Computed values

DFT-PBE predicts that AlH3 (space group R-3c) (remark: without LO-TO splitting) has a highest optical phonon frequency at Γ of 1984 cm-1.
PET-OMAD-S (machine-learned potential) gives Zn2Bi (space group P6_3/mmc) (remark: without LO-TO splitting) a highest optical phonon frequency at Γ of 151 cm-1.
DFT-PBEsol predicts that rhombohedral antimony (space group R-3m) (at 1.5 GPa) (remark: without LO-TO splitting) has a highest optical phonon frequency at Γ of 133 cm-1. As measured, Sb (rhombohedral beta-antimony, R-3m) at ambient pressure has a highest zone-centre phonon of 150.1 cm⁻¹ (Raman microscopy).
MACE-MPA-0 (machine-learned potential) predicts that tiemannite (mercuric selenide) (remark: without LO-TO splitting) has a highest optical phonon frequency at Γ of 104 cm-1. As measured, it has a highest zone-centre phonon of 133 cm⁻¹ (90 K, Raman scattering).